DFT results

[r2SCAN+rVV10] Ta2O4IBr [Amm2]: min. optical phonon freq. = 44 cm^-1, maximum zone-center phonon frequency with LO-TO splitting = 839 cm^-1, summed width of the hyperbolic frequency windows = 532 cm^-1
[r2SCAN+rVV10] NdPt₄B [P6/mmm]: net transport spin polarization along the majority-spin direction = 0.0 %, r.m.s. velocity on the Fermi surface = 5.94 10⁵ m/s, minimum plasma energy ħω_p over all directions = 2.74 eV, ρλ = 20.1 10⁻¹⁶ Ω m², ρ × λ (best axis) = 10.9 10⁻¹⁶ Ω m², product of bulk resistivity and mean free path along the least favourable axis = 34.6 10⁻¹⁶ Ω m²
[r2SCAN, of the electrons alone, at long wavelengths] BaO [P63/mmc]: n = 2.011, refractive index anisotropy (Δn) = 0.028 [experiment: BaO (Fm-3m): refractive index = 1.98 (at 589.3 nm, 293 K)]
[r2SCAN] BaTiB₂O₆ [Cm]: ρ_calc = 3.87 g/cm³, signed distance to the hull of all other phases (positive above) = 67 meV/atom, atomization energy per atom = 6.60 eV atom⁻¹
[G₀W₀@r2SCAN (with r2SCAN's spin-orbit coupling added)] MgGaCl₃ [R3m]: calculated min. direct gap (G0W0, incl. SOC) = 6.54 eV, calculated G₀W₀+SOC gap difference E_g(direct) − E_g(fundamental) = 0.00 eV
[r2SCAN, from the Fermi surface] Co₃PtN [Pm3̄m]: ⟨ω_p⟩ = 3.58 eV
[r2SCAN+rVV10] AgMgInTe3 [Cm]: m*_DOS,e = 0.14 mₑ, minimum directional electron effective mass = 0.12 mₑ, heaviest principal electron mass = 0.18 mₑ, interband spacing to the next-higher band at the electron band edge = 1.74 eV, valence-band DOS effective mass = 1.83 mₑ, lowest hole effective mass in any crystal direction = 0.21 mₑ
[a calculation of effective masses (r2SCAN on HSE06's structure, without spin-orbit coupling)] LaInO₃ [R3c]: lowest hole effective mass in any crystal direction = 3.06 mₑ, largest principal effective mass of holes = 3.44 mₑ, energy separation between the highest and second-highest valence bands at the VBM k-point = 0.07 eV, minimum energy separation to the next conduction band for states near the CBM = 1.36 eV, minimum splitting between the top two valence bands near the VBM = 0.00 eV
[r2SCAN] Na₂Be(CO₃)₂ [C2]: ε_s = 4.8
[an optimally tuned hybrid with spin-orbit coupling] ZnGa₂GeN₄ [P4̄2m]: calculated energy band gap = 2.91 eV [experiment: ZnGa2GeN4 (alloy, P63mc): band gap = 3.02 eV]
[r2SCAN, quasi-harmonic to first order] K₄OBr₂ [C2/m]: direction-averaged linear expansion coefficient α_L(300 K) computed with the r2SCAN functional = 49.2 10⁻⁶/K, mode-averaged Grüneisen parameter at 300 K calculated with the r²SCAN functional = 1.55, r2SCAN thermal pressure coefficient at 300 K = 2.10 MPa/K
[r2SCAN, of the electrons alone, at long wavelengths] PbYCuSe₂S [Cmcm]: n = 3.152, refractive index anisotropy (Δn) = 0.112
[r2SCAN] cubic BaSnO₃ [Pm3̄m]: ρ_calc = 7.16 g/cm³, signed distance to the hull of all other phases (positive above) = -36 meV/atom, atomization energy per atom = 5.23 eV atom⁻¹ [experiment: density = 7.24 g/cm³]
[r2SCAN+rVV10] CsCaI3 [I4/mcm]: averaged effective mass of the heavier carrier type (electron or hole) = 1.79 mₑ, heavier-to-lighter carrier mean effective mass ratio = 2.10
[r2SCAN+rVV10] BaTlPbH [P3m1]: ρ_calc = 8.21 g/cm³, signed distance to the hull of all other phases (positive above) = 62 meV/atom, atomization energy per atom = 2.93 eV atom⁻¹, N(E_F) = 0.01 per eV per atom
[rev-vdW-DF2] CNOF₅ [P1]: formation energy from the elements = -1.38 eV atom⁻¹
[HSE06] Na₅AgTe₃ [I4̄m2]: calculated smallest direct band-gap energy E_g,dir = 2.30 eV
[r2SCAN+rVV10 with independent particles and G0W0's gap, where absorption reaches 1 per μm] CaLa₂GeBr₄ [P3̄m1], gap: G0W0, wavelength: 1064, thickness: 500 (remark: by direct transitions alone, 0.11 eV above the indirect gap): optical absorption edge taken at α = 1 μm⁻¹ = 0.90 eV
[r2SCAN] CsAsF₆ [R3̄]: ρ_calc = 3.94 g/cm³, signed distance to the hull of all other phases (positive above) = -290 meV/atom, atomization energy per atom = 3.77 eV atom⁻¹
[r2SCAN+rVV10] KAsSe2 [C2/c]: volume = 30.9 Å³ per atom [experiment: KAsSe2 (P1): volume = 30.79 Å³/atom (diffraction)]
[r2SCAN+rVV10] KICl [I4/mmm]: ε_s = 7.7
[r2SCAN] KAlMo₂O₈ [P3̄m1]: ρ_calc = 3.42 g/cm³, signed distance to the hull of all other phases (positive above) = -15 meV/atom, atomization energy per atom = 5.64 eV atom⁻¹ [experiment: density = 3.4 g/cm³ (X-ray density)]
[r2SCAN] Ba2LaTaO6 [C2/m]: ρ_calc = 7.08 g/cm³, signed distance to the hull of all other phases (positive above) = -31 meV/atom, atomization energy per atom = 6.68 eV atom⁻¹
[HSE06, on the structure from r2SCAN+rVV10, of the electrons alone, at long wavelengths] KLiSiF6 [P312]: n (HSE06) = 1.332, HSE06-calculated refractive-index anisotropy Δn = 0.005